Calculated properties

When TaLaN2O (Fmmm) ((001) biaxial strain, ε = +0.75%) is calculated with HSE06 (remark: doubtful), the m_e* is 0.36 mₑ.

We ran MACE-MPA-0 (machine-learned potential) on CrMn3S6 (R-3) (remark: without LO-TO splitting) and found that its highest-frequency Γ mode without LO–TO splitting is 281 1/cm.

When Sn4CdSe5 (I4/mmm) is calculated with HSE06, the calculated electronic band gap is 0.00 eV.

When Pb2Ag6Ca (P4/mmm) is calculated with LDA (remark: doubtful: the k-mesh, or the interpolation on it, may be too coarse), the electronic density of states near the Fermi level (within about 0.2 eV) is 0.351 states/eV per atom.

We ran EAM (force field) on Ni4PdPtFe2 (P4/mmm) and found that its cell volume per atom is 11.9 Å³ per atom.

When LuPO4 (I4_1/a) is calculated with PBEsol, the cell volume per atom is 10.4 Å³ per atom. In the lab, LuPO4 (I41/amd) shows a volume of 11.44 Å³/atom (298 K, diffraction).

We ran HSE06 on AlMnLa3S7 (P6_3) (alternating spin-up and spin-down (0001) planes) (remark: doubtful: it includes the strain energy of another functional's geometry) and found that its E − E_FM (FM-initialized reference) is -73.66 meV per Mn atom.

We ran PET-OMat-S (machine-learned potential) on GaAl3In4Zr8 (I4/mmm) and found that its formation energy from the elements is -0.40 eV/atom.

We ran HSE06 on IrF4 (Fdd2) ((100) biaxial strain, ε = +1%) and found that its magnetization M is 0.20 μ_B/atom.

We ran HSE03 on NiIrFeTa (Pmmm) and found that its calculated electronic band gap is 0.00 eV.

When Cd2SrP2 (P-3m1) is calculated with SevenNet-0 (machine-learned potential), the cell volume per atom is 24.5 Å³ per atom.

We ran optPBE-vdW on Sn2HgZnCu4Se6Te2 (Cm) (+3% strain applied along the [010] axis) and found that its cell volume per atom is 26.9 Å³ per atom.